Calculated properties

| Formula | Symmetry | System | measured | Method | Remark | Result |
|---|---|---|---|---|---|---|
| cubic Ag1 Bi1 Sr2 | Fm-3m | - | - | PET-OMAD-S (machine-learned potential) | - | cell volume per atom 31 Å³ per atom |
| hexagonal Ag1 Al2 Cu1 O4 | P-6m2 | - | - | SevenNet-l3i5 (machine-learned potential) | - | cell volume per atom 11 Å³ per atom |
| monoclinic C4H8N2S4 | C2/m | - | - | HSE06+D3(BJ) | - | electron effective mass m* 1.53 m_0 |
| rhombohedral Cd1 Cr1 F6 | R-3 | - | - | r2SCAN meta-GGA | - | ΔH_f -2.7 eV atom⁻¹ |
| wolframite-type MnMoO4 | - | -1.5% biaxial strain in the (001) plane | - | LC-ωPBE | - | net magnetization 0.8 μ_B/atom |
| wurtzite SiGe | - | - | - | DFT (PBEsol) | - | lowest ω_opt(Γ) (< 0 if imaginary) 67.34 cm^-1 |
| α-Mn2O3 | Ia-3 | - | - | DFT (PBEsol) | - | polycrystalline Poisson's ratio ν (Hill average) 0.340; polycrystalline P-wave velocity 7.414 km/s; transverse elastic wave velocity in the polycrystal 3.647 km/s; θ_D from the mean sound velocity 560.4 K |
| Al2B4SbAs5 | Cm | - | - | DFT (PBEsol) | - | cell volume per atom 17 Å³ per atom |
| monoclinic Ge3 O12 Si1 Zn4 | Cm | - | - | mBEEF | - | calculated minimum direct band gap 3.517 eV |
| C4H4GaI3N2 | P-1 | - | - | DFT-LDA | doubtful | harmonic mean of the directional hole effective masses 2.253 m_0 |
| tetragonal Fe1 O6 Pb1 Sr2 | I4/m | - | - | DFT-LDA | not the ground state | net magnetization 0.3 μ_B/atom |
| tetragonal Cu2 F8 Mg1 | I422 | - | - | DFT (PBEsol) | - | ΔH_f -1.9 eV atom⁻¹ |
| tetragonal Na2 Se4 Sn1 Zn1 | I-42m | I-42m order with 33% unlike pairs | - | r2SCAN meta-GGA | - | total energy with respect to the I-42m configuration with 100% unlike-atom pairs 59.49 meV/atom |
| Cu3PSe4 | Pmn21 | - | band gap = 1.35 eV (optical band gap) | GW (G₀W₀@r²SCAN) | doubtful: the result may owe much to the strain of another method's geometry | calculated VBM–CBM gap 0.7 eV |
| tetragonal Ge1 Rh4 Sc2 Sn1 | P4/nmm | - | - | PET-OMat-S (machine-learned potential) | without LO-TO splitting | maximum zone-center phonon frequency (no LO-TO splitting) 291 cm^-1 |
| triclinic C22H24S2 | P-1 | at 1.5 GPa | - | r²SCAN+D3(BJ) | doubtful | harmonic mean of the directional hole effective masses 2.139 m_0 |
| monoclinic In2 La2 N2 Pd1 Pt1 | P21/m | - | - | PET-OMat-S (machine-learned potential) | without LO-TO splitting | maximum zone-center phonon frequency (no LO-TO splitting) 465 cm^-1 |
| monoclinic Co6 Fe1 Pt7 | C2/m | - | - | DFT-LDA | - | net magnetization 1.1 μ_B/atom |
| orthorhombic Al1 Ga4 In1 N6 | Cmmm | -0.8% uniaxial strain along [001] | - | evGW0@r²SCAN | - | calculated VBM–CBM gap 1.3 eV |
| trigonal La1 Mg1 Ni2 P2 | P-3m1 | - | - | DFT (PBEsol) | - | bulk modulus 124 GPa |
| monoclinic C8H8N2O2 | C2/c | at 1.5 GPa | C8H8N2O2 (C2/c) at ambient pressure: volume = 9.64 Å³/atom (173 K, diffraction) | r²SCAN+D3(BJ) | - | cell volume per atom 8 Å³ per atom |
| Pb5Bi2O2 | P4/mmm | - | - | SCAN | - | calculated VBM–CBM gap 0.0 eV |
| monoclinic C2H3AuClN | P21/m | at 0.5 GPa | - | SevenNet-l3i5+D3(BJ) (machine-learned potential) | - | lowest ω_opt(Γ) (< 0 if imaginary) 31.78 cm^-1 |
| anatase TiO2 | I41/amd | -1.5% uniaxial strain along [100], other dimensions held | - | MS0 | - | median photon energy hν for optical transitions 6.182 eV; strain-induced change in total energy 3.639 meV/atom; axial stress under uniaxial loading (tensile positive) -5.992 GPa |
| rhombohedral Ba2 Cu1 F1 O2 | R-3m | - | - | TASK | doubtful | harmonic mean of the directional hole effective masses 7.693 m_0 |
| orthorhombic Ge4 Si5 Sn1 | Imm2 | - | - | r2SCAN meta-GGA | - | cell volume per atom 22 Å³ per atom |
| tetragonal Ga1 In2 Zr3 | P4/mmm | -2.25% uniaxial strain along [100], other dimensions held | - | DFT (PBEsol) | - | near-Fermi-level density of states (DOS, window half-width ≈ 0.2 eV) 0.727 states/eV per atom; strain-induced change in total energy 6.148 meV/atom; axial stress under uniaxial loading (tensile positive) -4.282 GPa |
| rhombohedral Hg2 S1 Te4 Zn3 | R3m | - | - | PET-OMat-S (machine-learned potential) | - | C44 16.17 GPa; polycrystalline Poisson's ratio ν (Hill average) 0.324; polycrystalline P-wave velocity 3.134 km/s; transverse elastic wave velocity in the polycrystal 1.600 km/s; θ_D from the mean sound velocity 170.8 K |
| FeCu8 | I4/mmm | - | - | SevenNet-0 (machine-learned potential) | - | C44 56.10 GPa; polycrystalline Poisson's ratio ν (Hill average) 0.363; polycrystalline P-wave velocity 4.572 km/s; transverse elastic wave velocity in the polycrystal 2.118 km/s; θ_D from the mean sound velocity 312.4 K |
| tetragonal Al2 Co1 Fe1 Ir2 Sc2 | P-4m2 | - | - | HSE06 hybrid DFT | doubtful | cell volume per atom 15 Å³ per atom |
| monoclinic Ag1 Cu2 Sn5 | Cm | - | - | r²SCAN+SOC | - | calculated VBM–CBM gap 0.0 eV |
| tetragonal Ba1 O9 Ta7 | P4/mmm | - | - | r2SCAN meta-GGA | - | cell volume per atom 13 Å³ per atom |